Calculated properties

cobalt(II) orthosilicate (Co₂SiO₄) in I4̄2d, tetragonal by r2SCAN → rigidity modulus 36 GPa, Young's modulus 99 GPa; vs observed: Co2SiO4 (Pnma): shear modulus 62 GPa (ultrasonic resonance)
MgTi₃V₉O₁₆ in R3̄m, rhombohedral by r2SCAN+U → rigidity modulus 78 GPa, Young's modulus 201 GPa
ZrCoNi₄ in P6₃mc, hexagonal by r2SCAN → rigidity modulus 87 GPa, Young's modulus 227 GPa
ZrMnBe2B2 in P-3m1 by r2SCAN → rigidity modulus 123 GPa, Young's modulus 298 GPa
InSn₂Bi in Pmmn, orthorhombic by r2SCAN+rVV10 → rigidity modulus 18 GPa, Young's modulus 48 GPa
Nb₆WBi in Pm3̄, cubic by r2SCAN → rigidity modulus 79 GPa
LiVCo₂ in Fm3̄m, cubic by r2SCAN → rigidity modulus 78 GPa, Young's modulus 194 GPa
Sc₂Be₃SiC₄ in P3̄m1, trigonal by r2SCAN → rigidity modulus 196 GPa, Young's modulus 443 GPa